LiTh2N3 (space group Immm) was studied in r2SCAN+rVV10, where its formation energy equals -1.59 eV/atom. P2O3S2 (space group Pnn2) was studied in r2SCAN+rVV10, where its formation energy equals -1.37 eV/atom. Li2SiCl6 (space group Fm-3m) was studied in r2SCAN, where its formation energy equals -1.41 eV/atom. Within r2SCAN+rVV10, ordered Mg0.5Hg0.5Br (space group R-3m) is found to have a formation energy of -1.21 eV/atom. Within PBEsol, NaZnAsO4 (sodium zinc arsenate) (space group I-4) is found to have a formation energy of -1.55 eV/atom. LuGe2Si (space group Cmcm) was studied in r2SCAN+rVV10, where its formation energy equals -0.41 eV/atom. Within r2SCAN, Ti3Ga (space group I4/mmm) is found to have a formation energy of -0.34 eV/atom. Within r2SCAN, scheelite-type zirconium germanate is found to have a formation energy of -2.80 eV/atom. Within r2SCAN, B2 ScRh (space group Pm-3m) is found to have a formation energy of -1.07 eV/atom. When ScRh (Pm-3m) is measured, the formation enthalpy is -0.979 eV/atom. KLiZrF6 (space group F-43m) was studied in r2SCAN, where its formation energy equals -3.65 eV/atom. Within r2SCAN, W3O6(BO3)2 (space group P1) is found to have a formation energy of -2.34 eV/atom. Within r2SCAN+rVV10, LaAu3 (space group Pmmn) is found to have a formation energy of -0.71 eV/atom.